Calculated properties

Calculations on LuO$_8$Ta$_2$Y in P2 with DFT-PBEsol yield a reciprocal of the direction-averaged inverse hole effective mass of 1.893 mₑ.
Calculations on a free-standing 2D crystal of GeHfSiTe$_8$Zr (uniaxially strained by +2% along a shortest lattice vector, transverse dimensions unchanged) with DFT-r2SCAN yield a reciprocal of the direction-averaged inverse hole effective mass of 1.046 mₑ, an E(ε) − E(0) of 3.201 meV per atom and a uniaxial stress as force per unit width (positive for tension) of 1.356 N/m.
With MS2, we obtain for Ba$_2$O$_6$SnTi in P4/mmm a reciprocal of the direction-averaged inverse hole effective mass of 1.440 mₑ.
Calculations on YTaO4 in I41md (on the lattice of ScTaO4) with DFT-PBE yield a reciprocal of the direction-averaged inverse hole effective mass of 2.365 mₑ.
With GLLB-SC, we obtain for CsKH6SnO6 in R3 (+3% biaxial strain in the (0001) plane) (remark: doubtful) a reciprocal of the direction-averaged inverse hole effective mass of 3.522 mₑ.
With PBE+D3(BJ), we obtain for SnSi3C4 in Pmm2 a reciprocal of the direction-averaged inverse hole effective mass of 0.596 mₑ.
With DFT-PBEsol, we obtain for CuIn$_2$LiTe$_4$ in I$\bar{4}$ (+3% equibiaxial strain in (001), other strain components zero) a reciprocal of the direction-averaged inverse hole effective mass of 0.179 mₑ, an E(ε) − E(0) of 12.69 meV per atom and an average in-plane stress (tensile positive) of 2.056 GPa.
With DFT-PBE, we obtain for AgBiO$_2$ in C2/c a reciprocal of the direction-averaged inverse hole effective mass of 0.606 mₑ.
With WC, we obtain for PbSi5C6 in P31m a reciprocal of the direction-averaged inverse hole effective mass of 0.644 mₑ.
With DFT-PBEsol, we obtain for a free-standing 2D crystal of MoSSe$_3$Te$_2$W$_2$ (+0.75% in-plane biaxial strain) a reciprocal of the direction-averaged inverse hole effective mass of 0.504 mₑ.
Calculations on ZrSnS3Se in P3m1 (+1.5% biaxial strain in the (0001) plane, other dimensions held) with r2SCAN+rVV10 yield a reciprocal of the direction-averaged inverse hole effective mass of 0.354 mₑ.
Calculations on rhabdophane-type lanthanum(III) phosphate with DFT-PBEsol yield a reciprocal of the direction-averaged inverse hole effective mass of 3.310 mₑ.
Calculations on Ge$_5$N$_8$Si in F$\bar{4}$3m with DFT-PBE yield a reciprocal of the direction-averaged inverse hole effective mass of 0.712 mₑ.
With DFT-PBE, we obtain for KLiO$_6$Ta$_2$ in R3 (-1.2% equibiaxial strain in (0001)) (remark: doubtful) a reciprocal of the direction-averaged inverse hole effective mass of 1.883 mₑ.
Calculations on Bi$_2$CaMg$_2$ in P$\bar{3}$m1 with WC yield a reciprocal of the direction-averaged inverse hole effective mass of 0.094 mₑ. Experimentally, it has a hole mass of 0.46 m_e (single crystal, density-of-states mass from room-temperature Seebeck and Hall data).
Calculations on β-tetrabromogermane with DFT (LDA) (remark: doubtful) yield a reciprocal of the direction-averaged inverse hole effective mass of 3.238 mₑ.
With r2SCAN+D3(BJ), we obtain for BiCl in C2/m a reciprocal of the direction-averaged inverse hole effective mass of 0.329 mₑ.
Calculations on TaNbO5 in Cmcm (at 8 GPa) with DFT-PBE (remark: doubtful) yield a reciprocal of the direction-averaged inverse hole effective mass of 0.954 mₑ.
With DFT-PBEsol, we obtain for AlN$_3$ScY in P3m1 (remark: doubtful: the gap is so narrow that the bands may be inverted) a reciprocal of the direction-averaged inverse hole effective mass of 0.427 mₑ.
With vdW-DF-C09, we obtain for GaB3N3P in Cm (remark: doubtful) a reciprocal of the direction-averaged inverse hole effective mass of 0.707 mₑ.
Calculations on titanium(IV) oxide(B) with DFT-PBEsol yield a reciprocal of the direction-averaged inverse hole effective mass of 3.658 mₑ. As measured, TiO2 (anatase, I41/amd) has a hole mass of 0.8 m_e (298 K).
With DFT-r2SCAN, we obtain for ZrTiO4 in Pmmm (+1% uniaxial strain along [001]) a reciprocal of the direction-averaged inverse hole effective mass of 2.334 mₑ, an E(ε) − E(0) of 1.259 meV per atom and a σ (uniaxial, tension positive) of 3.777 GPa.
With r2SCAN+D3(BJ), we obtain for LiBiBr4 in C2/m (remark: doubtful) a reciprocal of the direction-averaged inverse hole effective mass of 1.127 mₑ.
Calculations on O$_6$Si$_2$Sn in C222 (+3% equibiaxial strain in (100)) with DFT-r2SCAN (remark: doubtful) yield a reciprocal of the direction-averaged inverse hole effective mass of 2.229 mₑ.
With DFT-PBE, we obtain for AlInO$_3$ in R3c a reciprocal of the direction-averaged inverse hole effective mass of 2.898 mₑ.
With DFT-PBEsol, we obtain for CaHf$_2$O$_6$Sr in P4/mmm (remark: doubtful) a reciprocal of the direction-averaged inverse hole effective mass of 1.227 mₑ.
Calculations on tetragonal ordered Ba0.5Ca0.5SnO3 in P4/mmm with DFT-r2SCAN (remark: doubtful) yield a reciprocal of the direction-averaged inverse hole effective mass of 1.118 mₑ.
With rev-vdW-DF2, we obtain for Hf3ZrS5Se3 in Cm (+1% biaxial strain in the (100) plane) a reciprocal of the direction-averaged inverse hole effective mass of 0.419 mₑ.
Calculations on AlGa$_2$N$_4$Sc in P$\bar{4}$2m with DFT-PBEsol yield a reciprocal of the direction-averaged inverse hole effective mass of 1.615 mₑ, a polycrystalline shear modulus in the Voigt-Reuss-Hill approximation of 74.16 GPa, an E$_{Hill}$ of 194.9 GPa, an elastic stiffness c11 of 238.3 GPa and an elastic stiffness c12 of 150.2 GPa.
With DFT (LDA), we obtain for HfTiO4 in P21/m (remark: doubtful) a reciprocal of the direction-averaged inverse hole effective mass of 1.588 mₑ.
Calculations on WO3 in Cmcm with TPSS (remark: doubtful) yield a reciprocal of the direction-averaged inverse hole effective mass of 1.621 mₑ.
Calculations on GeSi$_9$ in R3m with r2SCAN+rVV10 yield a reciprocal of the direction-averaged inverse hole effective mass of 0.206 mₑ.